Simulation summary

Within GGA-PBEsol, Be3Cd2Se7Zn2 (space group R3m, #160) is found to have a cell volume per atom of 21.4 Å³ per atom.

Within r²SCAN, Cs2PbClI4Br (space group I4mm) is found to have a cell volume per atom of 43.3 Å³ per atom.

Within GGA-PBEsol, OScZr3 (space group Pm-3m, #221) is found to have a cell volume per atom of 18.2 Å³ per atom.

Within PBEsol+DMFT, Ti3Zn2Ga (space group P-3m1) (on the lattice of Sc3Zn2Ga) is found to have a largest screened d-shell local moment in the paramagnetic phase of 0.461 μ_B, a largest instantaneous d-electron local moment of 1.774 μ_B and a mass enhancement m*/m of 1.468.

TaV2Ge6 (space group C222) was studied in vdW-DF3-opt1, where its cell volume per atom equals 14.9 Å³ per atom.

AsLiSSe (space group Pm, #6) was studied in r²SCAN, where its calculated E_gap equals 0.40 eV.

Within GGA-PBEsol, CrCuTe4 (space group P2/m, #10) is found to have a longitudinal sound velocity vl (polycrystalline) of 3.041 km s⁻¹, a shear sound speed (polycrystalline) of 1.691 km s⁻¹ and a Debye temperature from elastic constants of 192.8 K.

ZrInGa2 (space group I-4m2) was studied in GGA-PBEsol, where its Debye temperature from elastic constants equals 370.5 K.

Within r²SCAN, HfPt10Ta (space group C2/m, #12) is found to have a cell volume per atom of 15.7 Å³ per atom.

AgIn2LiS4 (space group I-4, #82) was studied in LAK (remark: doubtful: it includes the strain energy of another functional's geometry), where its ΔEf equals -0.98 eV per atom.

Within vdW-DF-C09, Au2CdSiTe4 (space group I-42m, #121) is found to have a lowest ω_opt(Γ) (< 0 if imaginary) of -30.27 cm⁻¹.

V3W2 (space group Fmmm, #69) (on the lattice of Ta2V3) was studied in r²SCAN (remark: without LO-TO splitting), where its ω_max(Γ) equals 244 cm⁻¹.

Within GFN1-xTB (tight binding), Ge3Si (space group P-4m2) (at 8 GPa) (remark: doubtful: the gap is so narrow that the bands may be crossed or inverted) is found to have a calculated minimum direct energy gap of 0.224 eV.

Within r²SCAN, In5As2PSO2 (space group Pmm2) (remark: doubtful: the cell and its end members may not have kept one structure) is found to have a mixing energy relative to In5As3SO2 and In5P3SO2 in the Pmm2 structure of 2.229 meV atom⁻¹.

Within r²SCAN, ordered AlP0.5Sb0.5 (space group Pmc21, #26) (+1% biaxial strain in the (001) plane, other dimensions held) is found to have a mean NN distance of 2.469 angstrom, a d_min(Al–first shell) of 2.394 angstrom and a longest Al–neighbour distance in the first coordination sphere of 2.686 angstrom.

Within LDA, Cl2HK (space group R-3m, #166) (on the lattice of TlHCl2) (remark: without LO-TO splitting) is found to have an ω_max(Γ) of 1000 cm⁻¹.

GaNbO4 (space group C2/m) (+1.5% biaxial strain in the (001) plane) was studied in r²SCAN+D3(BJ)-ATM, where its cell volume per atom equals 12.6 Å³ per atom. Measurements on unstrained GaNbO4 (C2) find a volume of 12.59 Å³/atom (diffraction).

Within optB86b-vdW, Se2Sn3Te (space group P21/m, #11) (remark: doubtful: it includes the strain energy of another functional's geometry) is found to have a ΔEf of -0.42 eV per atom.

Au4Hf (space group I4/m, #87) was studied in HSE06, where its elastic stiffness constant C33 equals 187.8 GPa, its elastic stiffness constant C44 equals 77.03 GPa, its isotropic Poisson ratio (VRH) equals 0.374, its longitudinal sound velocity vl (polycrystalline) equals 3.486 km s⁻¹, its shear sound speed (polycrystalline) equals 1.565 km s⁻¹ and its Debye temperature from elastic constants equals 201.2 K.

O2S3Sc2Sr2 (space group C2/m, #12) was studied in MACE-MPA-0+D3(BJ) (machine-learned potential) (remark: without LO-TO splitting), where its ω_max(Γ) equals 681 cm⁻¹.

Within WC, In6PBi4Sb (space group P3m1) is found to have a ΔEf of 0.04 eV per atom.

Within HSE06, CsGeI6Sb (space group P312, #149) is found to have a calculated E_gap of 3.04 eV.

Within HSE06, BaRhAl2 (space group R-3m) is found to have a calculated E_gap of 0.00 eV.

BaVNiP2 (space group I-4m2) (-0.8% biaxial strain in the (110) plane) was studied in r²SCAN (remark: without LO-TO splitting), where its ω_max(Γ) equals 415 cm⁻¹.